Within PBE, tetragonal V₃Ir₅C₂ [P4/mbm] is found to have a formation energy per atom of 0.14 eV atom⁻¹. Within PET-OMat-S (machine-learned potential), cubic YHg [Fm3̄m] is found to have a formation energy per atom of -0.27 eV atom⁻¹. Within PBEsol, TaVN2 [P-6] (remark: doubtful: it includes the strain energy of another functional's geometry) is found to have a formation energy per atom of -1.29 eV atom⁻¹. Within SCAN, orthorhombic Ga₅P₂As₂Sb [Imm2] is found to have a formation energy per atom of -0.32 eV atom⁻¹. rhombohedral NaLiNb₂O₆ [R3] was studied in MACE-MPA-0 (machine-learned potential), where its formation energy per atom equals -2.60 eV atom⁻¹. Within RPBE, rhombohedral Zr₄WC₅ [R3̄m] (remark: doubtful: it includes the strain energy of another functional's geometry) is found to have a formation energy per atom of -0.71 eV atom⁻¹. trigonal BAl₂As₂Sb [P3m1] was studied in PET-OMat-S (machine-learned potential), where its formation energy per atom equals 0.08 eV atom⁻¹. Within PBE, tetragonal strontium zinc oxide [P4/mmm] is found to have a formation energy per atom of -1.75 eV atom⁻¹. rhombohedral KYO₂ [R3̄m] was studied in PBEsol, where its formation energy per atom equals -2.84 eV atom⁻¹. A freestanding sheet of Sb₆SSe₄Te₄ was studied in WC (remark: doubtful: it includes the strain energy of another functional's geometry), where its formation energy per atom equals -0.18 eV atom⁻¹. Within MACE-MPA-0 (machine-learned potential), cubic CuPtMn₂ [F4̄3m] (remark: not the ground state) is found to have a formation energy per atom of -0.09 eV atom⁻¹. Cs2TlGaCl3F3 [R3m] was studied in PBE, where its formation energy per atom equals -1.75 eV atom⁻¹. LiAlPb2O6 [Pmm2] was studied in PBE, where its formation energy per atom equals -1.31 eV atom⁻¹. Ag2CoAl [P3m1] was studied in PET-OMat-S (machine-learned potential), where its formation energy per atom equals 0.04 eV atom⁻¹. Within LDA, tetragonal lead titanate (remark: doubtful: it includes the strain energy of another functional's geometry) is found to have a formation energy per atom of -2.60 eV atom⁻¹. Experimentally, it has a formation enthalpy of -1191 kJ/mol (single crystal, 298 K, Knudsen effusion mass spectrometry with DSC heat capacities). trigonal PdNiIn₂Sn₄ [P3̄m1] was studied in PBEsol, where its formation energy per atom equals -0.23 eV atom⁻¹.